First-principles data

DFT-r2SCAN gives Ti4AgIn3 in Fmmm a cell length a of 5.885 Å, a unit cell dimension b of 5.888 Å and a lattice parameter c of 17.00 Å.

DFT-r2SCAN gives FeTa2O6 in C2/m a cell length a of 9.805 Å, a unit cell dimension b of 3.774 Å, a lattice parameter c of 6.598 Å, a crystallographic density D_x of 7.692 g cm⁻³, an average distance from each atom to its closest neighbor of 1.877 Å and an angle β between the conventional lattice vectors a and c of 114.7 degrees. When FeTa2O6 (tapiolite, P42/mnm) is measured, the density is 7.9 g/cm³.

DFT-PBEsol gives GdCuOSe in No. 129 a cell length a of 3.876 Å and a lattice parameter c of 8.569 Å. In the lab, it shows a = 3.921 Å.

DFT-r2SCAN gives FeGe2 in No. 140 a cell length a of 5.926 Å and a lattice parameter c of 4.910 Å. Measurements on it find a = 5.911, c = 5.001 Å (C16 type).